Computed values

| compound | symmetry | system | theory | remark | result | lab value |
|---|---|---|---|---|---|---|
| K3AuO | Pm-3m | - | DFT-LDA | - | computed E$_g$^dir 0.432 eV | - |
| LaTaO4 | P4/nbm | - | HSE06 hybrid DFT | - | average volume per atom 13.9 Å^3/atom | LaTaO4 (Cmc21): volume = 13.63 Å³/atom (diffraction) |
| WNi$_3$Cu$_2$ | P4/mmm | - | r2SCAN meta-GGA | - | ρ(300 K) 13.9 uOhm cm | - |
| Lu$_2$AsBi | R$\bar{3}$m | on the lattice of La2AsBi | HISS+SOC | - | DOS near E$_F$ (about ±0.2 eV) 0.082 states/eV per atom | - |
| V$_2$AgCu | P4mm | - | DFT (PBEsol) | - | basal-plane ρλ 6.966 10⁻¹⁶ Ω m²; product of resistivity and electron mean free path along the c direction 11.86 10⁻¹⁶ Ω m² | - |
| Na2LaBiTe2S2 | P2/m | - | WC | - | computed energy gap 1.58 eV | - |
| delafossite copper aluminum oxide | R$\bar{3}$m | +1% biaxial strain in the (10-10) plane | r2SCAN meta-GGA | - | lattice parameter a 2.841 Å; c-axis length 17.11 Å; density ρ 5.065 g/cm3; average nearest-neighbor distance 1.885 Å; shortest O–X distance (X in the first shell) 1.880 Å; maximum distance from O to its first-shell neighbors 1.918 Å | unstrained CuAlO2 (rhombohedral, R-3m): a = 2.864, c = 16.95 Å, density = 5.104 g/cm³ (X-ray) |
| Rb$_2$LiBi | Cmcm | - | DFT (PBEsol) | - | bulk elastic modulus 13 GPa | - |
| RbCaAt$_3$ | P6$_3$/mmc | - | HLE17 | - | hole effective mass (harmonic mean over directions) 1.179 m0 | - |
| Ni$_2$GaAl | P4/mmm | - | RPA@r2SCAN | - | ΔH$_f$ -0.50 eV atom⁻¹ | - |
| NbTi$_2$Mo | Fm$\bar{3}$m | - | r2SCAN-L | - | average volume per atom 16.6 Å^3/atom | - |
| Mn$_4$S$_3$Se | Cm | - | HISS | not the ground state | net magnetization 2.50 μ_B/atom | - |
| CdI2-type silicon disulfide | - | +1% uniaxial strain along [11-20] | r2SCAN+D3(BJ) | - | average volume per atom 18.2 Å^3/atom | unstrained SiS2 (I-42d): volume = 21.34 Å³/atom (diffraction) |
| monoclinic InGaAl2N4 | C2/m | - | r2SCAN meta-GGA | - | lattice parameter a 10.02 Å; unit-cell parameter b 2.999 Å; c-axis length 5.233 Å; density ρ 6.318 g/cm3; average nearest-neighbor distance 2.055 Å; ∠(a, c) of the conventional cell 99.92 degrees | - |
| CuAgTe4O10 | P-1 | - | r2SCAN+D3(BJ) | without LO-TO splitting | maximum zone-center phonon frequency (no LO-TO splitting) 774 cm⁻¹ | - |
| MoNi$_2$Al | P6$_3$/mmc | - | r2SCAN meta-GGA | - | density ρ 7.779 g/cm3; average nearest-neighbor distance 2.422 Å; lattice parameter a 3.981 Å; c-axis length 7.474 Å; average Mo-site bond length (8 nearest neighbors) 2.581 Å | - |
| wurtzite zinc selenide | - | +1% uniaxial strain along [1-100] | r2SCAN meta-GGA | - | average volume per atom 22.8 Å^3/atom | unstrained ZnSe (P63mc): volume = 22.39 Å³/atom (diffraction) |
| BaTiN2 | I-42d | - | PET-MAD-S 1.6 (machine-learned potential) | - | G$_H$ 27.39 GPa; VRH Young's modulus 75.35 GPa; elastic modulus C$_{11}$ 200.1 GPa; elastic modulus C$_{12}$ 68.32 GPa; elastic modulus C$_{13}$ 82.05 GPa; elastic modulus C$_{33}$ 98.90 GPa | - |
| NbZnPt$_2$ | P4/mmm | - | PET-OMat-S (machine-learned potential) | - | average volume per atom 15.8 Å^3/atom | - |
| PoSe$_2$ | C2/m | - | r2SCAN+rVV10 | doubtful | hole effective mass (harmonic mean over directions) 0.249 m0 | - |
| La$_2$CuAgGe$_2$ | P$\bar{6}$m2 | - | DFT (PBEsol) | - | ΔH$_f$ -0.65 eV atom⁻¹ | - |
| MgSc$_2$Zn | P4mm | - | vdW-DF2 | - | average volume per atom 22.0 Å^3/atom | - |
| HgBe$_3$Se$_4$ | P$\bar{4}$3m | - | HSE06 hybrid DFT | - | computed energy gap 2.65 eV | - |
| Ba$_2$MgInZn$_2$Ga$_4$ | C222 | - | DFT (PBEsol) | - | ΔH$_f$ -0.38 eV atom⁻¹ | - |
| HfTiVN3 | P3m1 | +1.6% biaxial strain in the (0001) plane | r2SCAN meta-GGA | without LO-TO splitting | maximum zone-center phonon frequency (no LO-TO splitting) 564 cm⁻¹ | - |
| HfPdNiAl | P63mc | - | DFT (PBEsol) | - | ρ(300 K) 20.9 uOhm cm | - |
| PbHg$_3$TeSe$_3$ | Cm | - | PET-OMat-S (machine-learned potential) | - | G$_H$ 6.97 GPa; VRH Young's modulus 19.00 GPa; polycrystalline Poisson's ratio ν (Hill average) 0.362; isotropic aggregate V$_P$ 2.128 km s⁻¹; transverse acoustic velocity v$_T$ in polycrystalline form 0.989 km s⁻¹; Debye characteristic temperature from elastic data 102.2 K | - |
| Cs$_2$LiInF$_6$ | P$\bar{3}$m1 | +1.5% shear strain between [11-20] and [0001] | DFT (PBEsol) | - | E$_{strained}$ − E$_{unstrained}$ 0.047 meV atom⁻¹; tangential stress 0.056 GPa | - |
| Cd$_4$ZnSeTe$_4$ | I$\bar{4}$m2 | -1.5% biaxial strain in the (001) plane | PET-MAD-S 1.6 (machine-learned potential) | without LO-TO splitting | maximum zone-center phonon frequency (no LO-TO splitting) 190 cm⁻¹ | - |
| NbV2C2 | R-3m | - | DFT (PBEsol) | - | lowest optical-branch frequency at the BZ center (negative for an imaginary mode) 171.9 cm⁻¹ | - |
| SrCoS$_2$O$_8$ | C2/m | on the lattice of BaCoS2O8 | PET-OMat-S (machine-learned potential) | without LO-TO splitting | maximum zone-center phonon frequency (no LO-TO splitting) 1133 cm⁻¹ | - |
| MgBeGe$_2$P$_4$ | I$\bar{4}$ | on the lattice of MgBeSn2P4 | DFT (PBEsol) | doubtful | mean clamped-ion dielectric constant 11.60; directionally averaged long-wavelength refractive index 3.406 | - |